Simulation summary

formula  symmetry  system  functional  remark  enthalpy of formation [eV atom⁻¹]  expt.
tetragonal NbKCsFrO4  I-4, tetragonal  -  vdW-DF-cx  -  -2.22  -
tetragonal intermetallic Ag8Ga  I4/mmm, tetragonal  -  SG4  doubtful: it includes the strain energy of another functional's geometry  -0.02  -
rhombohedral intermetallic Sc4PtCu2Ga  R-3m, rhombohedral  -  GGA-PBEsol  -  -0.64  -
LaCrB4  Cmmm  -  GGA-PBEsol  -  -0.49  -
hexagonal silver fluoride (AgF)  P63/mmc, hexagonal  -  r2SCAN meta-GGA  -  -1.16  AgF (Fm-3m): formation enthalpy -204.6 kJ/mol (298 K)
monoclinic PdGeS2Te  C2/m, monoclinic  -  rev-vdW-DF2  -  -0.32  -
tetragonal Ni10Fe2AsP  I4/mmm, tetragonal  -  WC  doubtful: it includes the strain energy of another functional's geometry  -0.18  -
monoclinic MgCa5Te5S  Cm, monoclinic  -  HSE06 hybrid DFT  doubtful: it includes the strain energy of another functional's geometry  -1.72  -
monoclinic BiMg2Ba2AsH2  P21/m, monoclinic  -  MS-PBEl  -  -0.76  -
orthorhombic hafnium vanadium oxide (HfVO4)  Pmc21, orthorhombic  -  GGA-PBEsol  -  -2.78  -
tetragonal intermetallic V5Pt4Ni  P4/mmm, tetragonal  -  BEEF-vdW  doubtful: it includes the strain energy of another functional's geometry  -0.41  -
rhombohedral indium bismuth telluride (InBi2Te4)  R-3m, rhombohedral  atomically thin sheet, 1-layer-thick film  SCAN+rVV10  doubtful: it includes the strain energy of another functional's geometry  -0.13  -
TiTa5NiPt  Pmm2  -  HSE06 hybrid DFT  -  -0.33  -
RbK2OCl  P4/mbm  -  GGA-PBEsol  -  -1.41  -
orthorhombic B8N3P4As  Pmm2, orthorhombic  -  DFT-LDA  doubtful: it includes the strain energy of another functional's geometry  -0.35  -
Ti5Si4  P41212  -  HSE06 hybrid DFT  doubtful: it includes the strain energy of another functional's geometry  -0.86  formation enthalpy -683 kJ/mol, or -0.786 eV/atom (mass spectrometry)
CaOBr  C2/m  -  r2SCAN meta-GGA  doubtful: it includes the strain energy of another functional's geometry  -2.27  -
BaPdSi3  I4mm  -  r2SCAN+SOC  -  -0.50  -
orthorhombic intermetallic RhCu5  Cmmm, orthorhombic  -  r2SCAN+SOC  doubtful: it includes the strain energy of another functional's geometry  0.01  -
monoclinic Ga4Se3S  C2/m, monoclinic  -  r2SCAN+D3(BJ)  -  -0.72  -
Pd7GaAs2  I4/mmm  -  WC  doubtful: it includes the strain energy of another functional's geometry  -0.38  -
hexagonal strontium gold indium germanide (Sr3AuIn3Ge2)  P-62m, hexagonal  -  r2SCAN meta-GGA  -  -0.66  -
tetragonal intermetallic Sr2MgAu  P4/mmm, tetragonal  -  HSE06 hybrid DFT  doubtful: it includes the strain energy of another functional's geometry  -0.34  -
tetragonal nickel palladium silicide (NiPd3Si4)  I4mm, tetragonal  -  GGA-PBEsol  -  -0.55  -